HfNb3WC5 (space group R3m) was studied in rev-vdW-DF2, where its average DOS within approximately ±0.4 eV of the Fermi level equals 0.329 states/eV per atom.
trigonal Pt3SeTe5 (space group P31m, no. 157) was studied in PET-OMAD-S (machine-learned potential), where its atomic volume equals 23.8 Å^3/atom.
Within MACE-MPA-0 (machine-learned potential), a (110)-oriented cubic Na2LiRhH6 surface (space group Fm-3m, no. 225) (10.2 Å thick) is found to have a surface energy γ of 0.52 J m-2.
Within MACE-MPA-0 (machine-learned potential), a Sb(Si) center (site 2 of 2) in tetragonal Ti5Si4 (space group P4_12_12, no. 92) (substitution level 1/16) is found to have an energy of substitution of 1.09 eV.
A Nb(Mo) center in hexagonal TaWMo2Co12 (space group P-6m2, no. 187) (substitution level 1/6) was studied in SevenNet-l3i5 (machine-learned potential), where its energy of substitution equals -0.21 eV.
Within PBE0, alpha-SnS (space group Pnma) is found to have a theoretical max. energy gap near E_F of 2.052 eV and a theoretical E_LUMO − E_HOMO of 2.052 eV. Measurements on it find a band gap of 1.05 eV (alpha-SnS, orthorhombic Pnma).
a (11-20)-oriented trigonal BaLaPd2P2 surface (space group P-3m1, no. 164) (8.4 Å thick) was studied in r2SCAN meta-GGA (remark: doubtful), where its average DOS within approximately ±0.2 eV of the Fermi level equals 0.604 states/eV per atom.
A neutral Si-on-Ge antisite in YIr6Ge3Si (space group P-6m2) (33-atom cell) was studied in r2SCAN meta-GGA, where its average DOS within approximately ±0.4 eV of the Fermi level equals 0.335 states/eV per atom.
A neutral V(Y) center (8-fold site) in tetragonal Y3RhZn2 (space group P4/mmm, no. 123) (24-atom supercell) was studied in DFT-LDA, where its average DOS within approximately ±0.4 eV of the Fermi level equals 0.744 states/eV per atom.
Within r2SCAN meta-GGA, a neutral Ba interstitial in BaGaAl (space group P3m1) (54-atom cell) is found to have an average DOS within approximately ±0.4 eV of the Fermi level of 0.589 states/eV per atom.
A P(C) center (site 1 of 3) in orthorhombic Si4C3Ge (space group Pmn2_1, no. 31) (substitution level 1/12) was studied in PET-OMAD-S (machine-learned potential), where its energy of substitution equals 1.23 eV.
Within PET-MAD-S 1.6 (machine-learned potential), monoclinic Cd3ZnHgSeTe4 (space group Pm, no. 6) is found to have a bulk elastic modulus of 41 GPa.